1. monoclinic gadolinium orthoniobate, -1% uniaxial strain along [010]: PBE0 (remark: doubtful: the k-points may have missed a band edge, or a crossing of bands) computed band gap 5.9 eV [observed: unstrained GdNbO4 (monoclinic fergusonite, C2/c): band gap 4.93 eV (powder, UV-vis diffuse reflectance)]
2. CTe2 (carbon ditelluride) (space group No. 60), at 2 GPa: HSE06+D3 computed smallest direct gap 0.859 eV
3. CdHgZn8Se6Te4 (space group No. 5): r²SCAN energy of formation -0.6 eV per atom
4. RhNi2Sn (space group P4/mmm): GGA-PBEsol energy of formation -0.2 eV per atom
5. RaBi2O6 (space group P-31m): SCAN mean electron mass 0.40 electron masses
6. C24H22N2O4 (space group No. 2): PBEsol+D3 computed smallest direct gap 1.603 eV
7. MgInSnSb (space group No. 99), -0.75% uniaxial strain along [001]: GGA-PBEsol (remark: doubtful) density of states within about 0.2 eV of the Fermi level 0.437 states/eV per atom, mean Fermi velocity 9.356 10⁵ m/s
8. NiAgCuAl (space group No. 47): LDA computed band gap 0.0 eV
9. AgIn4 (space group No. 166): r²SCAN+D3(BJ) computed band gap 0.0 eV
10. HgZn4S3Se2 (space group Imm2): WC (remark: doubtful: it includes the strain energy of another functional's geometry) energy of formation -0.6 eV per atom
11. Ta8GaP3 (space group No. 89): GAM density of states within about 0.4 eV of the Fermi level 0.528 states/eV per atom
12. TiNb2C2 (space group No. 127): GGA-PBEsol volume 11 Å³ per atom
13. C46H44N6Se2 (space group No. 2): r²SCAN+D3(BJ) bulk modulus 12 GPa
14. downeyite (selenium(IV) oxide), -3.6% uniaxial strain along [100]: PET-OMat-S+D3(BJ) (machine-learned potential) volume 15 Å³ per atom [observed: unstrained SeO2 (P42/mbc): volume 14.65 Å³/atom (173 K, diffraction)]
15. NaCaTlGe (space group No. 216): RPA@r²SCAN energy of formation -0.2 eV per atom
16. Ga2Al4N3P3 (space group No. 8), -1% biaxial strain in the (100) plane: AM05 (remark: doubtful: the gap is so narrow that the bands may be crossed or inverted) computed smallest direct gap 0.284 eV
17. C4H5N3O5 (space group No. 2), at 1 GPa: HSE06+D3(BJ) computed band gap 3.6 eV
18. CaPt3B (space group No. 99): SCAN density of states within about 0.2 eV of the Fermi level 0.330 states/eV per atom
19. Fe9Al8In4 (space group P1): GGA-PBEsol density of states within about 0.4 eV of the Fermi level 0.620 states/eV per atom, spin polarisation near the Fermi level -36.34 %, largest spin moment on one atom 2.112 μB
20. BaMn2F6 (space group P-31m): PBEsol+DMFT largest lasting moment of a d shell in the paramagnet 4.919 μB, largest instantaneous moment of a d shell 4.927 μB
21. PtCu2Al4 (space group No. 12): PET-OMat-S (machine-learned potential) energy of formation -0.3 eV per atom
22. BeCdSnPbP4 (space group No. 82): MACE-MPA-0 (machine-learned potential) volume 24 Å³ per atom
23. Pb2AlBiO6 (space group No. 87): GGA-PBEsol hole mass (harmonic mean over directions) 0.783 m_e
24. MoB-type tungsten monoboride: optPBE-vdW volume 11 Å³ per atom [observed: volume 10.27 Å³/atom (diffraction)]
25. Pt2NiIrAl6 (space group No. 156): optPBE-vdW density of states within about 0.2 eV of the Fermi level 0.287 states/eV per atom
26. Ti2Co4NiIr (space group No. 123), on the lattice of Ti2Co4IrPt: r²SCAN-L net moment 0.5 μB per atom
27. Mn2CoS2O4 (space group Cm): HISS (remark: doubtful: the k-mesh, or the interpolation on it, may be too coarse) net moment 0.7 μB per atom
28. Ag (space group Fm-3m), +0.75% biaxial strain in the (110) plane: EAM (force field) volume 17 Å³ per atom [observed: unstrained Ag (Fm-3m): volume 17.06 Å³/atom (diffraction)]
29. TaCr2Mo8 (space group No. 12): r²SCAN+rVV10 density of states within about 0.4 eV of the Fermi level 0.591 states/eV per atom
30. Ta3WC4 (space group No. 221): MS2 volume 11 Å³ per atom
31. AgCu4CoSn2 (space group No. 25), +1% biaxial strain in the (010) plane: GGA-PBEsol (remark: doubtful) density of states within about 0.2 eV of the Fermi level 0.550 states/eV per atom, spin polarisation near the Fermi level -23.57 %, largest spin moment on one atom 0.552 μB, energy relative to the unstrained cell 1.699 meV/atom
32. Mo2Co5Rh (space group Amm2), +1% biaxial strain in the (010) plane: GGA-PBEsol net moment 0.2 μB per atom